Calculated properties

Within DFT-r2SCAN, PdCuAuSn (Pmm2) ((100) in-plane biaxial strain of -3.6%) is found to have a cell volume per atom of 15.9 Å3/atom.

TiPtSi2 (P21/m) ((001) in-plane biaxial strain of +2.25%) was studied in PET-MAD-S 1.6 (machine-learned potential) (remark: doubtful: it relaxed to a cell whose proportions differ from the given one's by over 8%), where its E(ε) − E(0) equals 3.759 meV per atom and its average in-plane stress (tensile positive) equals 1.680 GPa.

SbTaO4 (Cmmm) was studied in DFT-PBE, where its theoretical E_g (direct) equals 0.867 eV. In the lab, SbTaO4 (Pna21) shows a band gap of 3.7 eV (powder, diffuse reflectance).

Within HSEsol, ZnMoS (Pnma) (lattice fixed to that of ZnBiS) is found to have a theoretical band-gap energy of 0.51 eV.